YbCrSb3 (Pbcm): theory against experiment

### Volume
| source | value | notes |
|---|---|---|
| r2SCAN meta-GGA | 24.39 Å³/atom | calculated |
| measured | 23.88 Å³/atom | 295 K, diffraction |